DFT results

Calculations on Nb₄MoC₅ [I4/m, #87] with PBE yield a bulk elastic modulus of 306 GPa.
When LiH (Fm-3m) is measured, the bulk modulus is 32.4 GPa. Calculations on LiH [F4̄3m, #216] with PBE yield a bulk elastic modulus of 27 GPa.